{"formula": "Sn₄GeS₄Se₆", "sg": "#156", "case": "Si_{Sn} defect (site 2 of 4), substitution level 1/12", "xc": "HSE06+D3(BJ)", "calculated largest eigenvalue gap in the neighborhood of the Fermi level [eV]": 0.717, "calculated occupied-unoccupied gap [eV]": 0.717}
{"formula": "NaNpCO₅", "sg": "#31", "xc": "PBE0", "remark": "doubtful", "calculated largest eigenvalue gap in the neighborhood of the Fermi level [eV]": 4.787}
{"formula": "ε-indium monoselenide", "sg": "#187", "case": "Mg_{Se} defect (site 1 of 2), substitution level 1/16", "xc": "DD-RSH-CAM", "calculated largest eigenvalue gap in the neighborhood of the Fermi level [eV]": 0.553, "lab value": "undoped InSe (P-6m2): band gap 1.31 eV (4 K, near-band-edge photoluminescence peak)"}
{"formula": "Mg₆SiO₈", "sg": "#225", "xc": "PBEsol+D3", "calculated largest eigenvalue gap in the neighborhood of the Fermi level [eV]": 4.974, "calculated occupied-unoccupied gap [eV]": 4.974}
{"formula": "BiInTe3", "sg": "P-1", "xc": "MS1", "calculated largest eigenvalue gap in the neighborhood of the Fermi level [eV]": 0.384, "calculated occupied-unoccupied gap [eV]": 0.384}
{"formula": "barium strontium lead selenide Ba₂SrPbSe₄", "sg": "#10", "case": "v_{Ba} (q = 0) defect (site 2 of 2), 32 atoms/cell", "xc": "HSE06", "calculated largest eigenvalue gap in the neighborhood of the Fermi level [eV]": 2.510, "calculated occupied-unoccupied gap [eV]": 0.000, "total magnetization of the cell [μ_B]": 2, "maximum atom-resolved spin moment [μ_B]": 0.233}
{"formula": "potassium cerium sulfide KCeS₂", "sg": "#166", "case": "La_{Ce} defect, substitution level 1/7", "xc": "r2SCAN", "calculated largest eigenvalue gap in the neighborhood of the Fermi level [eV]": 2.166, "calculated occupied-unoccupied gap [eV]": 0.606}
{"formula": "Y₂VAsO₈", "sg": "#119", "xc": "HSE06", "calculated largest eigenvalue gap in the neighborhood of the Fermi level [eV]": 5.015, "calculated occupied-unoccupied gap [eV]": 5.015}
{"formula": "cesium scandium manganese bromide CsScMnBr₆", "sg": "#149", "xc": "r²SCAN0", "calculated largest eigenvalue gap in the neighborhood of the Fermi level [eV]": 5.227, "calculated occupied-unoccupied gap [eV]": 5.227, "maximum atom-resolved spin moment [μ_B]": 4.611}
{"formula": "MgCd3S3Se", "sg": "Pm", "case": "P substituting for S (site 3 of 3), 1 in 12", "xc": "r²SCAN+rVV10", "calculated largest eigenvalue gap in the neighborhood of the Fermi level [eV]": 1.628, "calculated occupied-unoccupied gap [eV]": 0.000}
{"formula": "gallium aluminum arsenide GaAl₃As₄", "sg": "#8", "case": "Asᵢ (q = 0) defect, 32 atoms/cell", "xc": "PBEsol", "remark": "doubtful", "calculated largest eigenvalue gap in the neighborhood of the Fermi level [eV]": 0.231, "lab value": "undoped Ga0.25Al0.75As (alloy, F-43m): band gap 2.0 eV (300 K, indirect, Schottky barrier photoresponse)"}
{"formula": "lanthanum manganese gallium selenide La₃MnGaSe₇", "sg": "#173", "case": "Heᵢ (q = 0) defect, 24 atoms/cell", "xc": "HSE06", "remark": "not the ground state", "calculated largest eigenvalue gap in the neighborhood of the Fermi level [eV]": 2.318, "calculated occupied-unoccupied gap [eV]": 2.318, "total magnetization of the cell [μ_B]": 10, "maximum atom-resolved spin moment [μ_B]": 4.521}
{"formula": "ordered chalcopyrite zinc tin phosphide", "case": "Ti_{Sn} defect, substitution level 1/10", "xc": "GW (G0W0@r²SCAN)", "calculated largest eigenvalue gap in the neighborhood of the Fermi level [eV]": 1.862, "calculated occupied-unoccupied gap [eV]": 1.862, "lab value": "undoped ZnSnP2 (chalcopyrite, I-42d): band gap 1.6 eV (direct, approximate value)"}
{"formula": "BaH₂O₇Cl₂", "sg": "#15", "case": "Te_{Cl} defect, substitution level 1/4", "xc": "DD-PBE0", "calculated largest eigenvalue gap in the neighborhood of the Fermi level [eV]": 4.676, "calculated occupied-unoccupied gap [eV]": 3.885, "total magnetization of the cell [μ_B]": 1, "maximum atom-resolved spin moment [μ_B]": 0.218}
{"formula": "thallium mercury niobium sulfide Tl₁₁HgNb₄S₁₆", "sg": "#119", "xc": "r²SCANh", "calculated largest eigenvalue gap in the neighborhood of the Fermi level [eV]": 1.092, "calculated occupied-unoccupied gap [eV]": 0.796, "maximum atom-resolved spin moment [μ_B]": 0.333}
{"formula": "chalcopyrite silver gallium selenide", "xc": "r²SCAN0", "calculated largest eigenvalue gap in the neighborhood of the Fermi level [eV]": 2.422, "calculated occupied-unoccupied gap [eV]": 2.422, "lab value": "band gap 1.79 eV (single crystal, 80 K, optical absorption edge)"}
{"formula": "Al₅As₂Sb₃", "sg": "#160", "case": "v_{Al} (q = 0) defect (site 5 of 5), 40 atoms/cell", "xc": "DD-r²SCANH", "remark": "doubtful: the moment doesn't fit the electron count, so bands are partly filled on this k-mesh", "calculated largest eigenvalue gap in the neighborhood of the Fermi level [eV]": 0.497, "calculated occupied-unoccupied gap [eV]": 0.000, "total magnetization of the cell [μ_B]": 1.496, "maximum atom-resolved spin moment [μ_B]": 0.338}
{"formula": "cadmium mercury sulfide Cd₃HgS₄", "sg": "#1", "case": "v_{Cd} (q = 0) defect (site 4 of 6), 32 atoms/cell", "xc": "HSE06", "remark": "doubtful: the run may have ended in a false, metastable or unconverged electronic or spin state", "calculated largest eigenvalue gap in the neighborhood of the Fermi level [eV]": 1.670, "calculated occupied-unoccupied gap [eV]": 0.000}
{"formula": "stannite Cu2HgSiTe4", "sg": "I-42m", "case": "Pt substituting for Cu, 1 in 8", "xc": "HSE06", "calculated largest eigenvalue gap in the neighborhood of the Fermi level [eV]": 0.395, "calculated occupied-unoccupied gap [eV]": 0.000}
{"formula": "magnesium lead tin selenide MgPb₂SnSe₄", "sg": "#2", "case": "v_{Se} (q = 0) defect (next to 2 Mg, 3 Pb and 1 Sn), 32 atoms/cell", "xc": "HSE06", "calculated largest eigenvalue gap in the neighborhood of the Fermi level [eV]": 0.794, "calculated occupied-unoccupied gap [eV]": 0.794}
{"formula": "Ga5AlP3As3", "sg": "P3m1", "case": "Sn substituting for Ga (site 1 of 5), 1 in 15", "xc": "HSE06", "calculated largest eigenvalue gap in the neighborhood of the Fermi level [eV]": 1.620, "calculated occupied-unoccupied gap [eV]": 0.000}
{"formula": "HfZr3S4Se4", "sg": "P3m1", "xc": "r²SCAN+SOC", "calculated largest eigenvalue gap in the neighborhood of the Fermi level [eV]": 0.791, "calculated occupied-unoccupied gap [eV]": 0.791}
{"formula": "KBO₂ (potassium metaborate)", "sg": "#167", "xc": "r2SCAN", "calculated largest eigenvalue gap in the neighborhood of the Fermi level [eV]": 4.798, "calculated occupied-unoccupied gap [eV]": 4.798}
{"formula": "Sr₂In₄O₇N", "sg": "#28", "case": "middle dopant pair", "xc": "r²SCANh", "remark": "doubtful: a label or description may not fit the structure that was computed", "calculated largest eigenvalue gap in the neighborhood of the Fermi level [eV]": 1.501, "calculated occupied-unoccupied gap [eV]": 1.501}